DFT results

Ga3P2As (I-4m2) | r²SCAN | mean atomic volume: 21.0 Å^3/atom
Ni<sub>3</sub>GeTe<sub>2</sub>, freestanding sheet | PBEsol+DMFT | theoretical band-gap energy: 0.00 eV
monoclinic Ag<sub>4</sub>InGa (C2/m), (2,2) superlattice | HSE | theoretical band-gap energy: 0.00 eV
orthorhombic TiSeS (Imma), (1,1) superlattice | r²SCAN | reflectance R at λ = 589 nm: 36.46 % | refractive index at 589 nm: 2.514 | optical extinction coefficient at a wavelength of 589 nm: 1.865 | refractive index at 193 nm: 0.943 | optical extinction coefficient at a wavelength of 193 nm: 1.524
monoclinic Cr<sub>2</sub>CN (C2/m), (2,2) superlattice | DFT-LDA (remark: doubtful: it includes the strain energy of another functional's geometry) | formation energy: -0.51 eV per atom
LaCuHgAu (C2/m), 2 + 2 superlattice | r²SCAN | formation energy: -0.44 eV per atom
monoclinic Zn<sub>2</sub>C<sub>3</sub> (C2/m) | r²SCAN | mean atomic volume: 11.6 Å^3/atom
orthorhombic chromium monoboride | PBEsol+DMFT | largest paramagnetic-state d-shell local moment at long times: 0.216 μB | maximum equal-time d-shell moment: 1.873 μB | quasiparticle mass enhancement: 1.258
hexagonal YInCO (P6<sub>3</sub>mc) | MACE-MPA-0 (machine-learned potential) | formation energy: -1.17 eV per atom
cubic Mn<sub>2</sub>CoSn (F-43m) | MACE-MPA-0 (machine-learned potential) | formation energy: 0.03 eV per atom
rhombohedral NaLiPbGeBr<sub>3</sub>Cl<sub>3</sub> (R3), (1,1) superlattice | r²SCAN | hole effective mass (harmonic mean over directions): 1.738 m_e
tetragonal SrCaGe<sub>2</sub>N<sub>2</sub> (P4mm), (1,1) superlattice | r²SCAN | electronic DOS in a window of about ±0.4 eV centered on the Fermi energy: 0.172 states/eV per atom | isotropic shear modulus μ (Hill approximation): 44.14 GPa | polycrystalline Young's modulus (Hill): 111.5 GPa | Hill-averaged Poisson ratio: 0.263 | v<sub>L</sub> (polycrystal): 5.335 km s⁻¹ | transverse wave speed c<sub>T</sub> in a polycrystalline solid: 3.025 km s⁻¹
Co8NiPd (Pmmm), 1 + 1 superlattice | GGA-PBEsol | electronic DOS in a window of about ±0.4 eV centered on the Fermi energy: 1.106 states/eV per atom | spin polarization near the Fermi level: -63.35 % | largest local magnetic moment (spin contribution): 1.704 μB
cubic HfRh (Pm-3m) | r²SCAN | mean atomic volume: 17.1 Å^3/atom; vs lab value: volume 16.80 Å³/atom (diffraction)
monoclinic NbMoAs<sub>4</sub> (P2/c), (2,2) superlattice | MACE-MPA-0 (machine-learned potential) | mean atomic volume: 17.5 Å^3/atom
cubic HfFeAg<sub>4</sub> (F-43m) | MGGAC | net magnetization: 0.33 Bohr magnetons per atom